Simulation summary

compound & symmetry & case & measured & method & calculated energy gap [eV] \\
\hline
LaScO$_{3}$ & R$\bar{3}$c, #167 & at 2 GPa & LaScO3 (Pnma) at ambient pressure: band gap 6.0 eV (onset of optical conductivity) & LDA & 4.02 \\
PbHg$_{2}$S$_{2}$Se & P3m1, #156 & - & - & GGA-PBEsol & 0.27 \\